Simulation summary

- CdTiO3 (Pnma), +0.8% uniaxial strain along [001]: DFT-HSE06 theoretical band gap E_g 3.68 eV [experiment: unstrained CdTiO3 (Pnma): band gap = 2.8 eV (powder, diffuse reflectance)]
- CoPd2Ni2 (I4mm): HSE12 theoretical band gap E_g 0.00 eV
- C12H12N2Te2 (P-1), at 3 GPa: mBEEF theoretical band gap E_g 1.54 eV
- VMgO3 (R-3), non-spin-polarized: r²SCAN+D3(BJ)-ATM theoretical band gap E_g 0.00 eV
- LuNaTe2 (P3m1), P3m1 ordering, 38% unlike pairs: HISS theoretical band gap E_g 0.00 eV
- CrOBrCl3 (P1): DFT-HSE06 (remark: doubtful: a missing or small moment may come from starting with too little spin, or none) theoretical band gap E_g 0.52 eV
- ordered Mn8Sn0.5Ge0.5 (C2/m): TM theoretical band gap E_g 0.00 eV
- CdLi2GeSe3Te (Cm): GW (G0W0@r²SCAN) theoretical band gap E_g 2.41 eV
- AlNi5Se2 (I4/mmm), +2.25% isotropic strain within the (001) plane: rev-vdW-DF2 theoretical band gap E_g 0.00 eV
- Hf3ZrO8 (Pm): DFT-HSE06 theoretical band gap E_g 4.83 eV
- Ga2CdS2Se2 (P1): LC-ωPBE theoretical band gap E_g 7.73 eV [experiment: Ga2CdS2Se2 (phase not stated): band gap = 2.67 eV (300 K, direct, absorption)]
- Si4CSn3 (Cm), at 1 GPa: DFT-HSE06 theoretical band gap E_g 0.00 eV
- HfZrVTe6 (Cm), spins alternating (010) planes: HSE06+D3(BJ) theoretical band gap E_g 0.00 eV
- C6H10Cl4N4Sn (P-1), at 1.5 GPa: DD-RSH-CAM theoretical band gap E_g 3.62 eV
- Zn5PbS6 (P3m1): DFT (LDA) theoretical band gap E_g 0.36 eV
- Bi2OS2 (P4/nmm), -0.75% isotropic strain within the (001) plane: rev-vdW-DF2 theoretical band gap E_g 0.91 eV [experiment: unstrained Bi2OS2 (tetragonal layered, CeOBiS2 type, P4/nmm): band gap = 0.99 eV (powder, diffuse reflectance)]
- CuZnAlSe3 (Cm): B3LYP theoretical band gap E_g 2.09 eV
- In4GaN5 (I-4), +2.4% biaxial strain in the (001) plane: DFT-HSE06 theoretical band gap E_g 0.70 eV [experiment: Ga0.2In0.8N (alloy, P63mc): band gap = 0.98 eV (film, 10 K, photoluminescence)]
- Fe2MoB4 (Immm): WC theoretical band gap E_g 0.00 eV
- monteponite (CdO), +2% isotropic strain within the (001) plane: rev-vdW-DF2 theoretical band gap E_g 0.00 eV [experiment: unstrained CdO (rocksalt, Fm-3m): band gap = 0.84 eV (300 K, indirect)]
- AuYTe2 (P-3m1), lattice parameters set to YAgTe2 values: B1WC theoretical band gap E_g 0.69 eV
- Cu5AgNi2 (C2/m), under uniaxial strain of +3% in the [001] direction: HSE03 theoretical band gap E_g 0.00 eV
- AlTe (Fm-3m): WC+SOC theoretical band gap E_g 0.00 eV
- Au4Ti (I4/m), under uniaxial strain of -3% in the [110] direction: DFT-HSE06 theoretical band gap E_g 0.00 eV